Calculated properties

[PBEsol+DMFT] MnCuYGe2 [No. 119], uniaxial strain ε = +0.75% along [110]: theoretical band gap = 0.00 eV
[LAK] RhY2Mg [No. 123]: density of states within about 0.2 eV of the Fermi energy = 0.726 states/eV per atom
[MACE-MPA-0 (machine-learned potential)] In4Co2Fe [No. 139]: V/N = 17.5 Å³ per atom
[GFN1-xTB (tight binding)] PbSi5C6 [No. 115] (remark: doubtful): CBM effective mass = 0.50 m_e
[rVV10] TlSiS3 [No. 162], +1% (0001) biaxial strain (remark: without LO-TO splitting): highest-frequency Γ mode without LO–TO splitting = 484 cm⁻¹
[HSEsol] In2PdAu [No. 6]: theoretical band gap = 0.00 eV
[SevenNet-l3i5 (machine-learned potential)] TiSi3C4 [No. 25], +0.5% (001) biaxial strain: energy difference ΔE with respect to the unstrained lattice = 0.401 meV atom⁻¹, avg. in-plane stress (+ = tension) = 1.169 GPa
[DFT-r2SCAN] Zr2LaBaO6 [No. 123], using the BaLaTi2O6 cell parameters: density of states within about 0.2 eV of the Fermi energy = 0.294 states/eV per atom
[DFT-PBEsol] Pb5SnS4Se2 [P-3m1]: V/N = 26.2 Å³ per atom
[DFT-HSE06] ordered SrS0.5Se0.5 [No. 160]: theoretical band gap = 3.31 eV
[HSE12s] Pd2Pt [No. 164], +2% (0001) biaxial strain: softest optical mode frequency at q = 0 (negative if unstable) = 85.12 cm⁻¹
[DFT-PBEsol] Gd2Si2O7 [C2/m], +0.75% biaxial strain in the (100) plane: V/N = 13.5 Å³ per atom; vs measured: unstrained Gd2Si2O7 (P-1): volume = 12.29 Å³/atom (diffraction)
[DFT-r2SCAN] VMgO3 [No. 63], uniaxial strain ε = -3% along [001]: maximum local spin moment = 0.787 μB, energy difference ΔE with respect to the unstrained lattice = 8.365 meV atom⁻¹, σ (uniaxial, tension positive) = -6.455 GPa
[DFT-PBEsol] brownmillerite Sr2In2O5 [Ima2]: softest optical mode frequency at q = 0 (negative if unstable) = 69.12 cm⁻¹
[DFT-r2SCAN] NbLiSeO6 [No. 146], using the LiNbTeO6 cell parameters: theoretical E_g^dir = 1.936 eV
[DFT-PBEsol] Nb5WC3N3 [P3m1]: V/N = 10.6 Å³ per atom
[DFT-HSE06] Ir3V [No. 221], uniaxial strain ε = +1.5% along [001]: softest optical mode frequency at q = 0 (negative if unstable) = 98.80 cm⁻¹
[DFT-r2SCAN] ZnPbSrO2ICl [No. 8]: CBM effective mass = 0.73 m_e
[PET-OMat-S (machine-learned potential)] Sn7Ge4Si [No. 156] (remark: without LO-TO splitting): highest-frequency Γ mode without LO–TO splitting = 305 cm⁻¹
[PET-OMAD-S (machine-learned potential)] rock-salt calcium selenide: V/N = 25.3 Å³ per atom
[DFT-PBEsol] ZnNbTa [No. 129]: V/N = 16.6 Å³ per atom
[DFT-PBEsol] ULi3O4 [No. 139]: lattice parameter along the a axis = 4.442 Å, lattice constant c = 8.377 Å, density ρ = 6.486 g/cc, average distance from each atom to its closest neighbor = 2.071 Å
[GW (G0W0 from r²SCAN)] ordered LiCl0.5I0.5 [No. 122], +3% biaxial (001) strain at constant perpendicular cell length: theoretical band gap = 6.85 eV
[PET-MAD-S 1.6 (machine-learned potential)] PbRh4Sr4Si3 [No. 107] (remark: doubtful: it relaxed to a cell whose proportions differ from the given one's by over 8%; without LO-TO splitting): highest-frequency Γ mode without LO–TO splitting = 334 cm⁻¹